Simulation summary

According to PBEsol, LaZrNbO6 in P312 has a volume of 14.2 Å³/atom.
According to MVS, AlPt$_{4}$Ti in Cmmm, orthorhombic (+2% biaxial strain parallel to (001)) has a density of states within about 0.2 eV of the Fermi level of 0.436 states/eV per atom.
At the r2SCAN level, AgAl$_{3}$Sb$_{2}$Te$_{2}$ in P$\bar{4}$m2, tetragonal (remark: doubtful) shows a mean electron effective mass of 0.15 m_e.
At the PBEsol level, BrCl$_{2}$K in P6$_{3}$/mmc, hexagonal shows a mean electronic relative permittivity of 2.628, a long-wavelength refractive index (mean over directions) of 1.621 and a birefringence (extraordinary less ordinary index) of 0.568.
According to PET-OMAD-S+D3(BJ) (machine-learned potential), Al$_{2}$GaTe$_{3}$ in C2/m, monoclinic has a bulk modulus of 31 GPa.
According to TASK, Al$_{5}$GaN$_{6}$ in P3m1, trigonal (-2% uniaxial deformation along [0001]) has a calculated band gap of 4.19 eV.
At the SCAN level, AgMg$_{2}$Sc in P4/mmm, tetragonal shows a density of states within about 0.4 eV of the Fermi level of 0.644 states/eV per atom.
According to HSE06, IKMgTe in P3m1, trigonal (remark: doubtful: it includes the strain energy of another functional's geometry) has a formation energy of -1.27 eV/atom.
At the r2SCAN level, NaO$_{4}$PV in I$\bar{4}$, tetragonal (remark: doubtful: the run may have ended in a false, metastable or unconverged electronic or spin state) shows a density of states within about 0.2 eV of the Fermi level of 0.726 states/eV per atom and a spin polarisation near the Fermi level of 100 %.
According to PBEsol, Ag$_{2}$Al$_{3}$Cu in Pm, monoclinic has a volume of 15.3 Å³/atom.
At the PBEsol+D3 level, pyrite-type tin dioxide in Pa$\bar{3}$, cubic (+1% uniaxial deformation along [111]) shows an energy relative to the unstrained cell of 0.977 meV/atom and a uniaxial stress, positive in tension of 2.754 GPa.
According to r2SCAN, AsRhZr in F$\bar{4}$3m, cubic has a static dielectric constant of 21.4.
According to rSCAN, Be$_{2}$Li$_{2}$PSb in P4mm, tetragonal has a calculated band gap of 0.93 eV.
According to r2SCAN+D3(BJ), Cs$_{3}$RbTe$_{2}$ in P$\bar{4}$m2, tetragonal (-1.5% biaxial strain parallel to (001)) has a static dielectric constant of 5.6.
At the PBEsol level, Ag$_{3}$As$_{11}$ in Cm, monoclinic (+2% biaxial strain parallel to (001)) (remark: doubtful: a label or description may not fit the structure that was computed) shows a mean in-plane stress, positive in tension of 1.413 GPa.
At the HSE06 level, CdMg$_{3}$SSe$_{2}$Te in Amm2, orthorhombic shows a calculated smallest direct gap of 2.070 eV.
At the HSE06+D3(BJ) level, TiWS2Se2 in P-3m1 (at 6 GPa) (remark: without LO-TO splitting) shows a highest zone-center phonon frequency of 413 cm-1.
At the r2SCAN level, Hf$_{2}$HgPt$_{2}$Zn in C2/m, monoclinic (+0.8% biaxial strain parallel to (001)) shows a lowest optical phonon at the zone centre (negative if imaginary) of 51.28 cm⁻¹.
At the HSE06+D3(BJ) level, HfSn2Se6 in C2/m (remark: doubtful: it includes the strain energy of another functional's geometry) shows a formation energy of -0.76 eV/atom.
At the r2SCAN level, BaBiAsB2O7 in R3 shows a static dielectric constant of 12.5.
At the MACE-MPA-0 (machine-learned potential) level, Mo (molybdenum) in Ibam, orthorhombic shows a volume of 16.2 Å³/atom. Experimentally, Mo (Im-3m) has a volume of 15.59 Å³/atom (diffraction).
At the HISS level, Tl2Au2Se3S in Amm2 (+1.2% uniaxial strain along [010]) (remark: doubtful) shows a calculated smallest direct gap of 1.481 eV.
At the r2SCAN+D3(BJ) level, As$_{2}$GeSe$_{2}$Sn in Pnna, orthorhombic shows a density of 4.988 g/cm³, a mean distance to the nearest neighbour of 2.423 Å, a lattice constant a of 5.126 Å, a lattice constant b of 10.78 Å, a lattice constant c of 12.03 Å and a mean distance from Ge to its 4 nearest neighbours of 2.422 Å.
According to r2SCAN, CaSnTe$_{2}$ in P4/mmm, tetragonal (-4.5% biaxial strain parallel to (001)) has an energy relative to the unstrained cell of 56.20 meV/atom and a mean in-plane stress, positive in tension of -6.881 GPa.